Mn (No. 225); PET-OMAD-S (machine-learned potential); average volume per atom: 10.4 Å³/atom [experiment: Mn (I-43m): volume = 12.20 Å³/atom (diffraction)]
CsGa7 (No. 166); r2SCAN; average volume per atom: 23.0 Å³/atom [experiment: volume = 22.97 Å³/atom (diffraction)]